Calculated properties

## Ag₄CuPd₄ in I4/mmm, #139
DFT (r2SCAN) results
Cu quadrupolar coupling magnitude: 7.63 MHz
highest pure quadrupole resonance frequency of copper: 3.82 MHz
V_zz at the Ag nucleus: 2.22 ×10²¹ V/m²
asymmetry parameter η of the Ag EFG tensor: 0.93

## KHgSbSe3 in P21/m
r²SCAN+rVV10 results
Sb quadrupolar coupling magnitude: 220 MHz
highest pure quadrupole resonance frequency of antimony: 66.1 MHz

## LaScRh in P4/nmm
DFT (r2SCAN) results
Sc quadrupolar coupling magnitude: 10.8 MHz
highest pure quadrupole resonance frequency of scandium: 2.32 MHz
V_zz at the Rh nucleus: 15.1 ×10²¹ V/m²
asymmetry parameter η of the Rh EFG tensor: 0.00

## Mo₂V₃Nb in P4/mmm, #123
DFT (r2SCAN) results
Mo quadrupolar coupling magnitude: 0.274 MHz
highest pure quadrupole resonance frequency of molybdenum: 0.082 MHz

## InPdBa₄ in C2/c, #15
DFT (r2SCAN) results
In quadrupolar coupling magnitude: 193 MHz
highest pure quadrupole resonance frequency of indium: 31.9 MHz

## ZnCu₂Ba in R3m, #160
DFT (r2SCAN) results
Zn quadrupolar coupling magnitude: 25.6 MHz
highest pure quadrupole resonance frequency of zinc: 7.68 MHz

## Cs₂As₂OF₁₀ in P2₁/m, #11
DFT (r2SCAN) results
O quadrupolar coupling magnitude: 9.92 MHz
highest pure quadrupole resonance frequency of oxygen: 2.80 MHz

## LaCaSb₄ in Cmmm, #65
r²SCAN+rVV10 results
La quadrupolar coupling magnitude: 37.7 MHz
highest pure quadrupole resonance frequency of lanthanum: 8.07 MHz
V_zz at the Sb nucleus: -41.4 ×10²¹ V/m²
asymmetry parameter η of the Sb EFG tensor: 0.05
Sb quadrupolar coupling magnitude: 543 MHz
highest pure quadrupole resonance frequency of antimony: 163 MHz

## SrSO₄ in Pnma, #62
DFT (r2SCAN) results
S quadrupolar coupling magnitude: 2.57 MHz
highest pure quadrupole resonance frequency of sulfur: 1.47 MHz
measured: quadrupole coupling = 1.31 MHz (for S, for ³³S, by solid-state NMR)

## Au₃MgGe in P-1, #2
DFT (r2SCAN) results
Ge quadrupolar coupling magnitude: 36.8 MHz
highest pure quadrupole resonance frequency of germanium: 6.12 MHz

## Sn₄Au₃MgLa₂ in P-4m2, #115
DFT (r2SCAN) results
Mg quadrupolar coupling magnitude: 5.74 MHz
highest pure quadrupole resonance frequency of magnesium: 1.72 MHz

## Sr₆SbAs₂I₃ in C2/m, #12
r²SCAN+rVV10 results
As quadrupolar coupling magnitude: 28.4 MHz
highest pure quadrupole resonance frequency of arsenic: 14.2 MHz

## Ti₃Hf₂Sb₂ in C2/m, #12
DFT (r2SCAN) results
Sb quadrupolar coupling magnitude: 112 MHz
highest pure quadrupole resonance frequency of antimony: 32.6 MHz

## Rh₂SrBaN₂ in P-4m2, #115
DFT (r2SCAN) results
Sr quadrupolar coupling magnitude: 30.7 MHz
highest pure quadrupole resonance frequency of strontium: 5.11 MHz
V_zz at the Rh nucleus: -14.4 ×10²¹ V/m²
asymmetry parameter η of the Rh EFG tensor: 0.09
V_zz at the N nucleus: -4.86 ×10²¹ V/m²
asymmetry parameter η of the N EFG tensor: 0.01

## Rh₉Mn₂Cr in P4/mmm, #123
DFT (r2SCAN) results
Mn quadrupolar coupling magnitude: 5.86 MHz
highest pure quadrupole resonance frequency of manganese: 1.76 MHz

## Sr2NiTeO6 in Fm-3m
r²SCAN+U results
O quadrupolar coupling magnitude: 7.45 MHz
highest pure quadrupole resonance frequency of oxygen: 2.24 MHz

## HgBiI in C2/m, #12
r²SCAN+rVV10 results
I quadrupolar coupling magnitude: 344 MHz
highest pure quadrupole resonance frequency of iodine: 102 MHz

## C₁₆H₁₉BrN₂O in P-1, #2
r²SCAN+rVV10 results
Br quadrupolar coupling magnitude: 584 MHz
highest pure quadrupole resonance frequency of bromine: 292 MHz

## Cr₄Cu₃AgO₁₂ in Im-3, #204
r²SCAN+U results
O quadrupolar coupling magnitude: 6.19 MHz
highest pure quadrupole resonance frequency of oxygen: 1.75 MHz

## Al₂GaZn₅ in Immm, #71
DFT (r2SCAN) results
Al quadrupolar coupling magnitude: 2.63 MHz
highest pure quadrupole resonance frequency of aluminum: 0.720 MHz

## TiZrSbP in P-3m1, #164
DFT (r2SCAN) results
Ti quadrupolar coupling magnitude: 6.00 MHz
highest pure quadrupole resonance frequency of titanium: 1.29 MHz
V_zz at the Sb nucleus: -6.58 ×10²¹ V/m²
asymmetry parameter η of the Sb EFG tensor: 0.00
Sb quadrupolar coupling magnitude: 86.4 MHz
highest pure quadrupole resonance frequency of antimony: 25.9 MHz

## PdCoLa₄ in C2/c, #15
DFT (r2SCAN) results
Pd quadrupolar coupling magnitude: 86.7 MHz
highest pure quadrupole resonance frequency of palladium: 25.0 MHz

## MgSc₂CSb in P4/mmm, #123
DFT (r2SCAN) results
Mg quadrupolar coupling magnitude: 22.9 MHz
highest pure quadrupole resonance frequency of magnesium: 6.86 MHz
V_zz at the C nucleus: 1.66 ×10²¹ V/m²
asymmetry parameter η of the C EFG tensor: 0.00
V_zz at the Sb nucleus: -5.27 ×10²¹ V/m²
asymmetry parameter η of the Sb EFG tensor: 0.00

## Ba2Bi2O2S3 in C2/m
r²SCAN+rVV10 results
Bi quadrupolar coupling magnitude: 498 MHz
highest pure quadrupole resonance frequency of bismuth: 83.0 MHz
V_zz at the O nucleus: 8.48 ×10²¹ V/m²
asymmetry parameter η of the O EFG tensor: 0.08
O quadrupolar coupling magnitude: 5.25 MHz
highest pure quadrupole resonance frequency of oxygen: 1.57 MHz

## ordered NiIn₀.₅Ga₀.₅ in P6₃/mmc, #194
DFT (r2SCAN) results
In quadrupolar coupling magnitude: 102 MHz
highest pure quadrupole resonance frequency of indium: 17.0 MHz
V_zz at the Ga nucleus: 13.1 ×10²¹ V/m²
asymmetry parameter η of the Ga EFG tensor: 0.00
Ga quadrupolar coupling magnitude: 54.0 MHz
highest pure quadrupole resonance frequency of gallium: 27.0 MHz

## KMg3AlSi3O10(OH)2 in P1
DFT (r2SCAN) results
Al quadrupolar coupling magnitude: 2.17 MHz
highest pure quadrupole resonance frequency of aluminum: 0.650 MHz

## C₁₅H₁₀BrClO₃ in P-1, #2
r²SCAN+rVV10 results
Cl quadrupolar coupling magnitude: 68.3 MHz
highest pure quadrupole resonance frequency of chlorine: 34.3 MHz

## Ni₁₄MoNb in P4/mmm, #123
DFT (r2SCAN) results
Mo quadrupolar coupling magnitude: 0.833 MHz
highest pure quadrupole resonance frequency of molybdenum: 0.250 MHz

## LaCa₆Sr in C2/m, #12
DFT (r2SCAN) results
La quadrupolar coupling magnitude: 14.0 MHz
highest pure quadrupole resonance frequency of lanthanum: 2.83 MHz

## GaFe₄Mn in P-1, #2
DFT (r2SCAN) results
Ga quadrupolar coupling magnitude: 4.83 MHz
highest pure quadrupole resonance frequency of gallium: 2.57 MHz

## AlCa₃N₃ in P6₃/m, #176
DFT (r2SCAN) results
Al quadrupolar coupling magnitude: 25.7 MHz
highest pure quadrupole resonance frequency of aluminum: 7.72 MHz
V_zz at the N nucleus: -1.68 ×10²¹ V/m²
asymmetry parameter η of the N EFG tensor: 0.32
N quadrupolar coupling magnitude: 0.831 MHz
highest pure quadrupole resonance frequency of nitrogen: 0.689 MHz

## K₇O₂BrCl₂ in I4/mmm, #139
r²SCAN+rVV10 results
Br quadrupolar coupling magnitude: 9.55 MHz
highest pure quadrupole resonance frequency of bromine: 4.78 MHz
V_zz at the Cl nucleus: -0.98 ×10²¹ V/m²
asymmetry parameter η of the Cl EFG tensor: 0.00
Cl quadrupolar coupling magnitude: 1.93 MHz
highest pure quadrupole resonance frequency of chlorine: 0.965 MHz